DFT results

Al2PAs (R3m), -1.5% uniaxial strain along [0001] / GGA-PBEsol / calculated band gap 1.26 eV
BaTiO3 (Amm2) / r²SCAN / calculated band gap 2.86 eV; vs experiment: BaTiO3 (tetragonal, P4mm): band gap 3.2 eV (approximate)
GeSi2N4 (Pm), +1% biaxial strain in the (100) plane / HSE06@PBE / calculated band gap 4.90 eV
In2CO (R-3m) / DFT-LDA / calculated band gap 0.00 eV
zinc-blende ZnSe (F-43m), -3% biaxial strain in the (001) plane / GW (G₀W₀@PBEsol) / calculated band gap 2.07 eV; vs experiment: unstrained ZnSe (F-43m): band gap 2.58 eV (298 K, direct)
Al3BN4 (Pm), at 6 GPa / GGA-PBE / calculated band gap 4.37 eV
CdGa2SnO6 (P-6m2) / HSEsol / calculated band gap 0.00 eV
KYSn2O6 (Amm2), started as Amm2 / GGA-PBEsol / calculated band gap 1.53 eV
ZnTiO3 (Pna21) / HSEsol / calculated band gap 4.45 eV; vs experiment: ZnTiO3 (R-3): band gap 3.1 eV
Ta2O5 (Pbam), +2.25% shear strain between [010] and [100] / GGA-PBEsol / calculated band gap 2.93 eV; vs experiment: unstrained Ta2O5 (phase not stated): band gap 3.9 eV
HCdSeCl (P63mc) / HSE06@PBE / calculated band gap 2.63 eV
SnSi5 (P3m1), -0.5% biaxial strain in the (0001) plane / DFT-LDA / calculated band gap 0.00 eV
CuAgCl2 (P-4m2) / GW (G₀W₀@PBE) / calculated band gap 1.23 eV
ordered MoSe0.25Te1.75 (P3m1) / DFT-LDA / calculated band gap 0.47 eV
AlInO3 (R-3c) / HSE / calculated band gap 3.77 eV
Mg3Zn2O5 (R-3m), +3% uniaxial strain along [0001], other dimensions held / GGA-PBE / calculated band gap 2.00 eV
AuIn5Se8 (F-43m) / HSE / calculated band gap 0.00 eV
PdAgAl4 (P4/mmm) / LDA (VWN) / calculated band gap 0.00 eV
Ta3NbN4O4 (Cm) / r²SCAN / calculated band gap 2.42 eV
NbWO4 (Cmmm), -2.4% biaxial strain in the (100) plane / TPSS / calculated band gap 0.00 eV
AlTaO4 (aluminium tantalate) (I41/a) / HSE06@PBE / calculated band gap 5.53 eV
Pb2SSe, sheet / HSE06@PBE / calculated band gap 1.87 eV
Ba3Ti2ZrO9 (Amm2) / r²SCAN / calculated band gap 2.67 eV
cubic barium yttrium tantalate / HSE06@PBE / calculated band gap 5.17 eV; vs experiment: band gap 4.6 eV (powder, diffuse reflectance)